Simulation summary

## rock salt PbSe (No. 225)
WC results
calculated smallest direct gap: 0.269 eV
experiment: smallest direct gap 0.29 eV (rocksalt, 300 K)

## LaNbO<sub>4</sub> (No. 88)
HSE06@PBE results
calculated smallest direct gap: 6.242 eV
experiment: LaNbO4 (C2/c): optical gap 4.35 eV (from a fit that allows for excitons, at an unstated temperature, by diffuse reflectance, on a powder)